DFT results

triclinic Sc2HfZr2Co2 [P1]
functional: vdW-DF2
density of states within about 0.4 eV of the Fermi level: 1.179 states/eV per atom

C14H10N2 [P21/c], at 0.5 GPa
functional: HSE06+D3(BJ)
computed smallest direct gap: 3.411 eV

wolframite-type FeNbO4, ε_biax = -2% in the (001) plane
functional: MACE-MPA-0 (machine-learned potential)
volume: 11.2 Å³/atom
observed: unstrained FeNbO4 (P2/c): volume 10.82 Å³/atom (diffraction)

monoclinic Sn3Bi2Se3Te3 [C2/m]
functional: EV93
density of states within about 0.4 eV of the Fermi level: 0.285 states/eV per atom

orthorhombic NiMoO4 [Cmcm], parallel spin alignment
functional: rVV10+U
magnetic moment: 0.33 μB/atom

MnCdAl2 [I4/mmm]
functional: r2SCAN meta-GGA
remark: not the ground state
magnetic moment: 0.59 μB/atom

hexagonal Au3InSn2 [P6/mmm]
functional: WC
density of states within about 0.2 eV of the Fermi level: 0.451 states/eV per atom

orthorhombic Mg3Pt3Al2 [Immm]
functional: PET-OMat-S (machine-learned potential)
shear modulus (Hill average): 50.47 GPa
Young's modulus (Hill average): 129.1 GPa
Poisson's ratio (Hill average): 0.279
longitudinal speed of sound in a polycrystal: 4.232 km/s
transverse speed of sound in a polycrystal: 2.344 km/s
elastic Debye temperature: 307.9 K

rhombohedral Pd6BiAs [R-3m]
functional: r2SCAN meta-GGA
volume: 16.4 Å³/atom

Ta3HfO8 [P2/c]
functional: DFT (PBEsol)
remark: doubtful: the cells may differ in a second way, such as a distortion that only some of them made, so their differences needn't come from the stated change
density of states within about 0.4 eV of the Fermi level: 0.500 states/eV per atom

HfV3O6 [R-3], -2.4% biaxial strain in the (0001) plane
functional: r2SCAN meta-GGA
volume: 11.5 Å³/atom

orthorhombic TaNbWMo [Imm2]
functional: DFT (PBEsol)
volume: 16.4 Å³/atom

orthorhombic Ca2CdTe3 [Immm]
functional: DFT (PBEsol)
formation energy: -1.14 eV/atom

Li2CdSiS2Se2 [Pm]
functional: r2SCAN meta-GGA
electron effective mass: 0.26 m_e

C4Cl3CoO4Ge [R3], at 2 GPa
functional: PBEsol+DMFT
largest lasting moment of a d shell in the paramagnet: 0.000 μB
largest instantaneous moment of a d shell: 1.281 μB

tetragonal TiMn2Al [P4/mmm]
functional: DFT (PBEsol)
formation energy: -0.32 eV/atom

tetragonal FeSi2 [I4/mmm]
functional: r2SCAN meta-GGA
remark: doubtful: the cell is unstable against strain in DFT
bulk modulus: 155 GPa
observed: FeSi2 (Cmce): bulk modulus 243.5 GPa

monoclinic Sn4Cd2S3Te3 [Pm]
functional: r2SCAN meta-GGA
remark: doubtful: it includes the strain energy of another functional's geometry
formation energy: -0.36 eV/atom

hexagonal K6AsBi [P-6m2]
functional: DFT (PBEsol)
volume: 40.4 Å³/atom

orthorhombic Si5GeC4 [Imm2], uniaxial [100] strain of +2%
functional: r2SCAN meta-GGA
longest distance from C to its first shell of neighbours: 1.952 Å
mean transverse strain: -0.315 %

CuPTe3 [Cmc21]
functional: HSE06 hybrid DFT
formation energy: 0.11 eV/atom

TaIrCo4 [F-43m], -1.5% biaxial strain in the (001) plane
functional: DFT (PBEsol)
density: 14.45 g/cm³
mean distance to the nearest neighbour: 2.415 Å
shortest distance from Co to its first shell of neighbours: 2.276 Å
longest distance from Co to its first shell of neighbours: 2.336 Å
strain normal to the (001) plane: 1.325 %

tetragonal FeCo2PtN [P4/mmm], 12 GPa
functional: HSE12s
largest spin moment on one atom: 3.433 μB

trigonal Sn3SeTe2 [P-3m1]
functional: PET-OMAD-S (machine-learned potential)
volume: 29.3 Å³/atom